Simulation summary

hybrid DFT (HSE06) gives MnGe2Se4 [#40] a computed minimum direct band gap of 1.83 eV and a bandgap calculated with spin–orbit coupling (SOC) of 1.72 eV. hybrid DFT (HSE06) gives Ba4Fe4O11 [Cmmm] a computed minimum direct band gap of 2.18 eV. HSE06+D3 predicts that HgLi2SiTe4 [#121] has a computed minimum direct band gap of 1.74 eV, a bandgap calculated with spin–orbit coupling (SOC) of 1.45 eV, a mass density of 5.54 g/cm³ and a formation energy ΔEcp relative to the most competing phases of 23 meV atom⁻¹. When Zn2SnO4 (spinel, Fd-3m) is measured, the density is 6.393 g/cm³ (X-ray density). HSEsol predicts that ordered inverse spinel zinc orthostannate [#91] has a computed minimum direct band gap of 3.32 eV, a mass density of 6.58 g/cm³ and a formation energy ΔEcp relative to the most competing phases of 6 meV atom⁻¹. Measurements on ZnMoO4 (P-1) find a density of 4.34 g/cm³. Measurements on ZnMoO4 (wolframite, P2/c) find a band gap of 3.22 eV. hybrid DFT (HSE06) gives zinc molybdate (ZnMoO4) [#12] a computed minimum direct band gap of 5.25 eV, a bandgap calculated with spin–orbit coupling (SOC) of 5.14 eV, a mass density of 4.59 g/cm³ and a formation energy ΔEcp relative to the most competing phases of 22 meV atom⁻¹. hybrid DFT (HSE06) predicts that Pb2CdO2Br2 [C2/m] has a computed minimum direct band gap of 3.31 eV. hybrid DFT (HSE06) predicts that As2Se5 [Fdd2] has a computed minimum direct band gap of 2.46 eV. hybrid DFT (HSE06) gives chalcopyrite CuBSe2 [I-42d] a computed minimum direct band gap of 2.36 eV and a bandgap calculated with spin–orbit coupling (SOC) of 2.32 eV. hybrid DFT (HSE06) gives Zn2CuCa2P3 [#194] a computed minimum direct band gap of 1.29 eV. hybrid DFT (HSE06) predicts that BiGaB2O6 [#5] has a computed minimum direct band gap of 5.88 eV, a bandgap calculated with spin–orbit coupling (SOC) of 5.23 eV, a mass density of 4.51 g/cm³ and a formation energy ΔEcp relative to the most competing phases of 2 meV atom⁻¹. r2SCAN+U predicts that double perovskite TaCoCa2O6 has a computed minimum direct band gap of 2.54 eV. hybrid DFT (HSE06) gives ScAu7Ba4F32 [#1] a computed minimum direct band gap of 4.44 eV and a bandgap calculated with spin–orbit coupling (SOC) of 4.27 eV. hybrid DFT (HSE06) gives calcium orthotellurate (Ca3TeO6) [#14] a computed minimum direct band gap of 5.83 eV. hybrid DFT (HSE06) gives VY2O5 [#62] a computed minimum direct band gap of 3.41 eV, a mass density of 4.87 g/cm³ and a formation energy ΔEcp relative to the most competing phases of -16 meV atom⁻¹. hybrid DFT (HSE06) gives ZnDyCsSe3 [#63] (remark: 4f levels left out) a computed minimum direct band gap of 3.10 eV and a bandgap calculated with spin–orbit coupling (SOC) of 2.97 eV. hybrid DFT (HSE06) gives IrBi5Ag18Se18 [#1] a computed minimum direct band gap of 0.96 eV. hybrid DFT (HSE06) predicts that InSb3Se6 [#11] has a computed minimum direct band gap of 0.64 eV and a bandgap calculated with spin–orbit coupling (SOC) of 0.60 eV. hybrid DFT (HSE06) predicts that SnMgLa2O6 [#148] has a computed minimum direct band gap of 6.16 eV, a mass density of 6.68 g/cm³ and a formation energy ΔEcp relative to the most competing phases of 20 meV atom⁻¹. hybrid DFT (HSE06) predicts that Zn2TiON2 [P63mc] has a computed minimum direct band gap of 3.82 eV. hybrid DFT (HSE06) gives Co2Si-type distrontium germanide a computed minimum direct band gap of 0.81 eV and a bandgap calculated with spin–orbit coupling (SOC) of 0.80 eV. hybrid DFT (HSE06) predicts that La3RhO6 [R-3] has a computed minimum direct band gap of 3.32 eV and a bandgap calculated with spin–orbit coupling (SOC) of 3.25 eV. hybrid DFT (HSE06) predicts that GaNaTe2 [#140] has a computed minimum direct band gap of 1.03 eV and a bandgap calculated with spin–orbit coupling (SOC) of 0.76 eV. hybrid DFT (HSE06) predicts that SrZn4O5 [P63mc] has a computed minimum direct band gap of 2.35 eV. As measured, GeS2 (Fdd2) has a density of 2.94 g/cm³ (orthorhombic, 287 K). As measured, GeS2 (amorphous) has an optical gap of 3.15 eV. HSE06+D3 predicts that orthorhombic germanium(IV) sulfide [#43] has a computed minimum direct band gap of 3.63 eV, a bandgap calculated with spin–orbit coupling (SOC) of 3.56 eV, a mass density of 3.09 g/cm³ and a formation energy ΔEcp relative to the most competing phases of 12 meV atom⁻¹. hybrid DFT (HSE06) predicts that SmNdTe3 [#62] (remark: 4f levels left out) has a computed minimum direct band gap of 0.41 eV. hybrid DFT (HSE06) predicts that SrCa2Sc6O12 [P-3] has a computed minimum direct band gap of 4.61 eV. HSE06+D3 predicts that matlockite-type strontium fluorobromide [#129] has a computed minimum direct band gap of 6.37 eV, a bandgap calculated with spin–orbit coupling (SOC) of 6.18 eV, a mass density of 4.90 g/cm³ and a formation energy ΔEcp relative to the most competing phases of -66 meV atom⁻¹. Measurements on SrAl2O4 (P21) find an optical gap of 6.5 eV (onset of fundamental absorption in VUV spectra) and a band gap of 6.5 eV. hybrid DFT (HSE06) gives strontium aluminate (SrAl2O4) [#173] a computed minimum direct band gap of 5.83 eV and a bandgap calculated with spin–orbit coupling (SOC) of 5.83 eV. hybrid DFT (HSE06) gives InAg2BS4 [#82] a computed minimum direct band gap of 2.43 eV. hybrid DFT (HSE06) predicts that Ca3Rb4F10 [#139] has a computed minimum direct band gap of 8.33 eV. hybrid DFT (HSE06) predicts that ZrHf2N4 [#63] has a computed minimum direct band gap of 1.01 eV, a bandgap calculated with spin–orbit coupling (SOC) of 0.75 eV, a mass density of 10.03 g/cm³ and a formation energy ΔEcp relative to the most competing phases of 7 meV atom⁻¹. hybrid DFT (HSE06) gives Lu(SeO3)Cl [Pnma] a computed minimum direct band gap of 6.20 eV, a bandgap calculated with spin–orbit coupling (SOC) of 6.12 eV, a mass density of 5.14 g/cm³ and a formation energy ΔEcp relative to the most competing phases of -58 meV atom⁻¹.